Experiment gives Ga2Zr3 (P4/mbm) a volume of 19.94 Å³/atom (diffraction). tetragonal Ga₂Zr₃ [P4/mbm, tetragonal] was studied in PET-OMAD-S (machine-learned potential), where its atomic volume equals 19.4 Å³ per atom. orthorhombic GaInN₄ScY [Pmm2, orthorhombic] was studied in PBE, where its atomic volume equals 12.3 Å³ per atom. Within PET-MAD-S 1.6 (machine-learned potential), CuPt-ordered AsIn₂Sb [R3m, rhombohedral] is found to have an atomic volume of 31.6 Å³ per atom. Within r2SCAN, Na3TlTe3 [Pm-3m] is found to have an atomic volume of 35.1 Å³ per atom. As measured, GaTe (C2/m) has a volume of 29.94 Å³/atom (diffraction). hexagonal gallium telluride [P6₃/mmc, hexagonal] was studied in r²SCAN+D3(BJ), where its atomic volume equals 30.3 Å³ per atom. NaInSeTe [C2/m] was studied in PBEsol, where its atomic volume equals 27.6 Å³ per atom. orthorhombic Hf₃O₈Zr [Cmmm, orthorhombic] was studied in LDA, where its atomic volume equals 12.2 Å³ per atom. When Sn (I41/amd) is measured, the volume is 27.06 Å³/atom (298 K, diffraction). Within MACE-MPA-0 (machine-learned potential), white tin (tin) is found to have an atomic volume of 28.4 Å³ per atom. Within PBE, Si4Ge3Sn [Cm] is found to have an atomic volume of 23.3 Å³ per atom. orthorhombic Bi₂Cl₂IP [Pmn2₁, orthorhombic] was studied in LDA, where its atomic volume equals 29.5 Å³ per atom. Within PBE, rhombohedral Mg₂O₆SnTi [R3, rhombohedral] is found to have an atomic volume of 11.3 Å³ per atom. tetragonal Ge₃IrLa [I4mm, tetragonal] was studied in r2SCAN, where its atomic volume equals 20.0 Å³ per atom.